Calculated properties

Compound  Symmetry  System  expt.  Theory  Remark  Result
C4Cl3CoO4Si  R3  -  -  HISS  -  theoretical direct band gap 6.053 eV
Kr  Fm-3m  -  Kr (solid, Fm-3m): band gap = 11.7 eV  HSE06+D3  -  theoretical direct band gap 8.644 eV; Voigt–Reuss–Hill shear modulus 0.88 GPa; Young's modulus (Voigt–Reuss–Hill average) 2.24 GPa; elastic constant C11 2.30 GPa; elastic constant C12 1.30 GPa; elastic constant C44 1.29 GPa
GeC  P3m1  at 4 GPa  -  r²SCAN  -  theoretical direct band gap 3.756 eV
Sc2PbZrO6  R3  -  -  QSGW  -  theoretical direct band gap 5.327 eV; median optical transition energy E_med 9.228 eV
CoI3  C2/m  -  -  HSE  -  theoretical direct band gap 1.710 eV
BI3  P63/m  at 8 GPa  -  r2SCAN+D3(BJ)  -  theoretical direct band gap 2.079 eV
InAl3As3P  Amm2  +4.5% [100]/[001] shear strain  -  PBE0  -  theoretical direct band gap 2.457 eV; median optical transition energy E_med 5.787 eV
Sr2CaBr6  C2/m  +0.75% strain applied along the [001] axis  -  rev-vdW-DF2  -  theoretical direct band gap 4.125 eV
BaIn2O4  I4/mmm  on the lattice of SrIn2O4  unstrained BaIn2O4 (monoclinic, P21/c): band gap = 2.8 eV (powder, diffuse reflectance)  DSH  -  theoretical direct band gap 3.295 eV
Na2Al2As3  P21/c  +1.2% biaxial strain in the (010) plane  -  HSE  -  theoretical direct band gap 1.895 eV; strain energy Es 1.579 meV per atom; avg. in-plane stress (+ = tension) 0.895 GPa
BiSbP2Te6  Cm  biaxially strained by -3% in the (100) plane  -  rev-vdW-DF2  doubtful: the gap is so narrow that the bands may be crossed or inverted  theoretical direct band gap 0.302 eV
CdPb4S4Se  R3m  +2.25% strain along the [11-20] axis, no transverse cell relaxation  -  GGA-PBEsol  -  theoretical direct band gap 0.396 eV
LaTaN2O  Fmmm  +3% strain along the [100] axis, no transverse cell relaxation  unstrained LaTaN2O (alloy, Imma): band gap = 2.0 eV (optical measurement)  HSE  -  theoretical direct band gap 1.601 eV; reciprocal of the direction-averaged inverse hole effective mass 2.084 m_e; strain energy Es 13.54 meV per atom; uniaxial stress σ (positive in tension) 10.99 GPa
Y3TaO7  Cmcm  +6.75% [001]/[100] shear strain  -  HSE12s  -  theoretical direct band gap 5.276 eV
C10H10Br6IN2P  C2/m  -  -  RS-DDH  -  theoretical direct band gap 2.552 eV
ScGe2InTe5  P3m1  lattice fixed to that of ScGe2BiTe5  -  evGW@r2SCAN  -  theoretical direct band gap 0.907 eV